Calculated properties

formula & space group & case & method & remark & cell volume per atom [Å^3/atom] & measured \\
\hline
Sn4Ni3Pd & Pm, #6 & - & PET-OMAD-S (machine-learned potential) & - & 16.9 & - \\
germanium-IV & - & - & rev-vdW-DF2 & - & 22.0 & Ge (Fd-3m): volume = 22.64 Å³/atom (298 K, diffraction) \\
zinc-blende Si0.5Ge0.5 & F-43m, #216 & P = 4 GPa & DFT-r2SCAN & - & 20.4 & - \\
antimony tetroxide & Fm-3m, #225 & - & DFT-PBEsol & - & 12.0 & SbO2 (Pna21): volume = 12.83 Å³/atom (diffraction) \\
Sb4P3I3 & Pm & at 4 GPa & MACE-MPA-0 (machine-learned potential) & - & 27.8 & - \\
α-magnesium chloride & - & - & r2SCAN+D3(BJ)-ATM & - & 22.3 & volume = 21.88 Å³/atom (diffraction) \\
SiC2 & P-3m1 & - & non-SCC DFTB (tight binding) & - & 9.3 & - \\
AuCsTe & Pmma, #51 & -2.4% equibiaxial strain in (001) & DFT-PBEsol & - & 37.6 & unstrained AuCsTe (Pmma): volume = 39.55 Å³/atom (diffraction) \\
Y2GaInN4 & P-42m, #111 & - & DFT-r2SCAN & - & 15.7 & - \\
w-boron nitride & - & uniaxial [0001] strain of +1.5% & DFT-PBEsol & - & 6.0 & unstrained BN (F-43m): volume = 5.91 Å³/atom (diffraction) \\
RuNbO4 & Cmmm & +0.8% biaxial strain in the (100) plane & DFT-PBEsol & - & 11.1 & - \\
HfLa2N2S2 & P-6m2, #187 & - & DFT-PBE & - & 20.4 & - \\
Mg4CuAs3 & P-6m2, #187 & P = 6 GPa & SevenNet-0 (machine-learned potential) & doubtful: it relaxed to a cell whose proportions differ from the given one's by over 8% & 18.9 & - \\
PbCdS2 & P3m1 & - & DFT-PBE & - & 31.0 & - \\
ZrTaCN & Pmm2, #25 & P = 4 GPa & revPBE & - & 12.1 & - \\
titanium carbide & P63mc, #186 & - & MACE-MPA-0 (machine-learned potential) & - & 11.4 & TiC (Fm-3m): volume = 10.13 Å³/atom (diffraction) \\
ordered Ga0.5Al0.5Sb & R3m, #160 & - & DFT-PBEsol & - & 29.0 & - \\
Co7Mo3Nb2W & R3m, #160 & -0.75% equibiaxial strain in (11-20) & DFT-PBEsol & - & 12.5 & - \\
PtTe & R-3m & - & DFT (LDA) & - & 22.3 & volume = 22.65 Å³/atom (diffraction) \\
ZnFeGaO4 & Imma & - & PBE+U & - & 11.0 & - \\
In7PAs6 & R3, #146 & -1.5% equibiaxial strain in (11-20) & GFN1-xTB (tight binding) & - & 27.5 & - \\
In2Cs2Br3F3 & R3m, #160 & - & PET-OMat-S (machine-learned potential) & - & 30.3 & - \\
Co2CaS4 & Fd-3m, #227 & - & DFT-r2SCAN & - & 18.4 & - \\
ordered Zr0.5Ti0.5Si2 & C2/m, #12 & +0.8% equibiaxial strain in (100) & PET-MAD-S 1.6 (machine-learned potential) & - & 15.6 & - \\